Calculated properties

* SrSc2PbO6 in R32: GW (G0W0 from PBE) computed minimum direct band gap 0.882 eV
* K2CdSe2O6 in R-3m, on the lattice of Rb2CdSe2O6: HSE06@PBE computed minimum direct band gap 5.574 eV
* Mg<sub>2</sub>SnSiO<sub>6</sub> in R3: HSE03 computed minimum direct band gap 5.163 eV
* tungsten(VI) oxide in P4/nmm, +4.5% [001]/[110] shear strain: GGA-PBE computed minimum direct band gap 0.591 eV [measured: unstrained WO3 (P21/c): smallest direct gap 3.5 eV (direct optical gap, photoelectrochemical)]
* wurtzite AlN in P63mc: GW (G0W0 from PBE) computed minimum direct band gap 5.980 eV [measured: band gap 6.2 eV (adamantine, 300 K)]
* rutile MgF2 in P42/mnm, +0.8% biaxial strain in the (001) plane: WC computed minimum direct band gap 6.717 eV [measured: unstrained MgF2 (P42/mnm): band gap 12.2 eV]
* Ga<sub>4</sub>Se<sub>3</sub>S in P3m1: GLLB-SC computed minimum direct band gap 1.713 eV
* CdSn<sub>3</sub>O<sub>4</sub>, sheet, constrained to the MgSn<sub>3</sub>O<sub>4</sub> lattice: HSE06@PBE computed minimum direct band gap 2.107 eV
* wurtzite silicon carbide, input structure: wurtzite (B4): r2SCANh computed minimum direct band gap 5.079 eV [measured: SiC (3C, F-43m): smallest direct gap 5.8 eV (X5v-X1c critical point transition, assigned with band calculation, reflectivity)]
* Li<sub>3</sub>TaNb<sub>2</sub>O<sub>9</sub> in Cmmm: HSE06@PBE computed minimum direct band gap 3.985 eV
* La4MgOS6 in P63mc, +2% uniaxial strain along [0001]: r²SCAN computed minimum direct band gap 3.238 eV
* Ga<sub>2</sub>PBr in P-6m2: GGA-PBE computed minimum direct band gap 0.915 eV
* W<sub>2</sub>SSe<sub>3</sub> in P3m1: r2SCAN+rVV10 computed minimum direct band gap 1.438 eV
* CsAgO in I4/mmm, starting from the I4/mmm structure: HSE06@PBE computed minimum direct band gap 2.955 eV
* Li2TaSbN4 in C2/m: HSE06@PBE computed minimum direct band gap 2.151 eV
* LuTaS<sub>4</sub> in P-4m2: PBE0 (remark: doubtful: the step to a band edge, which was taken from another method's bands, may not hold here) computed minimum direct band gap 1.348 eV
* In4AlPAs4 in Cm, -2% biaxial strain in the (010) plane: rev-vdW-DF2 computed minimum direct band gap 0.200 eV
* InAl<sub>3</sub>O<sub>6</sub> in R3, (0001) plane strained biaxially by -2%: HSE06@PBE computed minimum direct band gap 5.727 eV
* orthorhombic indium monosulfide, +3% [100]/[001] shear strain: HSE06@PBE computed minimum direct band gap 2.276 eV [measured: unstrained InS (orthorhombic, Pnnm): smallest direct gap 2.58 eV (single crystal, 10 K, optical absorption)]
* SiGe<sub>5</sub> in I-4m2, under 3 GPa: HSE06@PBE computed minimum direct band gap 0.942 eV
* HgAl2Te4 in I-4: HSE06@PBE computed minimum direct band gap 1.917 eV
* scheelite-type KO<sub>4</sub>I: MS2 computed minimum direct band gap 3.168 eV
* Al<sub>4</sub>PSbAs<sub>2</sub> in I-4, (110) plane strained biaxially by +1.6%: GGA-PBEsol computed minimum direct band gap 0.870 eV
* CuPt-ordered Ga<sub>2</sub>PAs, uniaxial ε_[11-20] = +2%, ε<sub>⊥</sub> = 0: revPBE+D3(BJ) computed minimum direct band gap 0.555 eV [measured: GaP0.5As0.5 (alloy, F-43m): smallest direct gap 2.04 eV (polycrystal, 1e+17 carriers per cm³, 300 K, electroreflectance)]